Compound & Symmetry & Case & Functional & Remark & Result & observed \\
\hline
FeSnPb & Ima2, No. 46 & - & PET-OMat-S (machine-learned potential) & - & ΔH_f 0.18 eV per atom & - \\
NbWMn₂ & P4/mmm, No. 123 & P4/mmm order with 33% unlike pairs & PBEsol & - & average DOS within approximately ±0.4 eV of the Fermi level 1.266 states/eV per atom; ΔE relative to the Fm3̄m configuration 6.256 meV per atom & - \\
ScCuAlSn & Pmmm, No. 47 & - & HSE06 & - & lowest zone-center optical phonon frequency (negative if imaginary) 55.27 cm⁻¹ & - \\
SnPbCd₂Br₄I₄ & P1̄, No. 2 & +0.75% biaxial strain in the (100) plane & r2SCAN+rVV10+SOC & - & effective mass of electrons 0.63 m₀ & - \\
Hf2MoSe6 & C2/m & - & r2SCAN+rVV10 & - & ρ 6.938 g/cc; average nearest-neighbour interatomic distance 2.624 Å; a-axis length 16.54 Å; length of lattice vector b 3.683 Å; unit cell dimension c 7.618 Å; β (conventional cell) 107.1 ° & - \\
Mg₂CdI₆ & C2/m, No. 12 & - & LDA & doubtful & harmonic average of the effective mass of holes over crystal directions 0.874 m₀ & - \\
Pb₂ErNbO₆ & Fm3̄m, No. 225 & - & MACE-MPA-0 (machine-learned potential) & - & ΔH_f -2.36 eV per atom & - \\
Ag2ZnSiTe4 & I-4 & - & PET-OMat-S (machine-learned potential) & - & c44 21.88 GPa; ν (Hill average) 0.330; longitudinal wave speed c_L in a polycrystal 3.356 km/s; shear sound speed (polycrystalline) 1.691 km/s; Θ_D (elastic) 180.2 K & - \\
Sr₃HfFeRuO₉ & P3m1, No. 156 & - & LDA & - & magnetic moment per atom 0.26 μB per atom & - \\
Cd₃Y₂O₆ & R3m, No. 160 & on the lattice of Mg3Y2O6 & r2SCAN & - & effective mass of electrons 0.31 m₀ & - \\
Zr2Au4Zn3 & C2/m & - & r2SCAN+SOC & - & average DOS within approximately ±0.2 eV of the Fermi level 0.412 states/eV per atom & - \\
sodium aluminum hexafluoride (Na₃AlF₆) & I4/mmm, No. 139 & at 5 GPa & HSE06 & - & a-axis length 5.852 Å; unit cell dimension c 7.664 Å; ρ 2.657 g/cc; average nearest-neighbour interatomic distance 1.894 Å; minimum first-shell coordination distance d_min of Na 2.014 Å; longest Na–X distance (X = first-shell neighbor) 2.242 Å & Na3AlF6 (cryolite, P21/c) at ambient pressure: density = 2.97 g/cm³ (298 K) \\
L10 PtFe & P4/mmm & - & PBEsol+SOC & not the ground state & magnetic moment per atom 0.00 μB per atom & net moment = 1.7 μB/atom \\
RbFeF₆ & R3̄, No. 148 & - & PBEsol & without LO-TO splitting & top zone-centre optical mode 671 cm⁻¹ & - \\
FeWO₄Cl & Pmmn, No. 59 & spins up-down-up-down & rev-vdW-DF2 & - & maximum atom-resolved spin moment 3.879 Bohr magnetons; energy difference E − E(ferromagnetic start) -22.74 meV per Fe atom & - \\
wurtzite-derived Mg₂PN₃ & - & +1.5% uniaxial strain along [001] & N12 & - & theoretical bandgap energy 4.01 eV & unstrained Mg2PN3 (Cmc21): band gap = 5.0 eV (powder, diffuse reflectance) \\